r2SCAN predicts that K3TeBr (#148) has a volume of 47 Å³ per atom. r²SCAN+D4 gives PCl17 (#146) a volume of 27 Å³ per atom. r²SCANh gives ilmenite-type CaPbO3 (R-3) a volume of 14 Å³ per atom. r²SCAN+U+rVV10 predicts that CsCrCl3 (C2/c) has a volume of 27 Å³ per atom. Experimentally, CsCrCl3 (P63mc) has a volume of 28.38 Å³/atom (diffraction). r²SCANh predicts that SrCaCdP2 (#156) has a volume of 26 Å³ per atom. PBE predicts that hafnium oxysulfide (#129) has a volume of 14 Å³ per atom. r2SCAN gives PdPtCu (#160) a volume of 14 Å³ per atom. r2SCAN predicts that IrBi2 (#14) has a volume of 25 Å³ per atom.